How well do first-principles methods describe LaYbSe3 (Cmcm)?

Volume: calculated: SOGGA 25.54 Å³/atom; r2SCAN+rVV10 26.75 Å³/atom | experiment: 26.41 Å³/atom (diffraction)